DFT results

Formula	Symmetry	System	Theory	Remark	Result	experimental value
RbCuTaN2	P-4m2	-	RPBE	doubtful: it includes the strain energy of another functional's geometry	formation energy -0.1 eV/atom	-
Sc3InGa2N6	C2/c	-	PET-OMAD-S (machine-learned potential)	-	bulk modulus 205 GPa	-
tetragonal BiOBr	P4/nmm	-0.75% uniaxial strain along [100]	MACE-MPA-0+D3(BJ) (machine-learned potential)	-	volume 21 Å³/atom	unstrained BiOBr (P4/nmm): volume 20.64 Å³/atom (diffraction)
InGa6AlN8	P-42m	+2.4% biaxial strain in the (001) plane	DFT-PBE	-	strain normal to the (001) plane -2.659 %	-
tetragonal WSi2	I4/mmm	-	PBE+SOC	-	density of states within about 0.2 eV of the Fermi level 0.085 states/eV per atom	-
SnHg2Se2Te	Immm	-	DFT-PBEsol	-	density of states within about 0.2 eV of the Fermi level 0.259 states/eV per atom	-
TaNiAl2	I-4m2	under uniaxial strain of -4.5% in the [001] direction	DFT-PBE	-	volume 15 Å³/atom	-
chalcopyrite ZnGeAs2	-	-	DFT (LDA)	-	shear modulus (Hill average) 43.32 GPa; Young's modulus (Hill average) 108.4 GPa; elastic constant C11 112.7 GPa; elastic constant C12 52.94 GPa; elastic constant C13 52.72 GPa	-
InGa2P3	P3m1	-3% [0001] uniaxial strain, lateral dimensions fixed	DFT-PBEsol	-	mean distance to the nearest neighbour 2.350 Å; shortest distance from In to its first shell of neighbours 2.459 Å; longest distance from In to its first shell of neighbours 2.494 Å	-
Li3AgH4	R-3m	-	DFT-PBEsol	-	mean electron effective mass 0.14 m_e	-
Cs2GeCl3I3	R3m	-	DFT-PBEsol	doubtful: the gap is so narrow that the bands may be inverted	hole mass (harmonic mean over directions) 0.374 m_e	-
CoPd3Ni2Si3	I-4m2	-	TPSS	doubtful: it includes the strain energy of another functional's geometry	formation energy -0.1 eV/atom	-
hexagonal CdSe	-	under uniaxial strain of +1.5% in the [11-20] direction	Stillinger-Weber (force field)	-	energy relative to the unstrained cell 1.548 meV/atom; uniaxial stress, positive in tension 1.190 GPa	-
TaCr2MoN4	Pmm2	-	DFT-PBEsol	-	density of states within about 0.2 eV of the Fermi level 0.479 states/eV per atom	-
NaInO2	R-3m	-	HSEsol	-	calculated smallest direct gap 2.152 eV	NaInO2 (rhombohedral delafossite, R-3m): band gap 3.9 eV (powder, diffuse reflectance spectroscopy)
corundum-type Rh2O3	-	+2% (0001) biaxial strain	PET-OMat-S (machine-learned potential)	-	lowest optical phonon at the zone centre (negative if imaginary) 183.4 cm⁻¹	-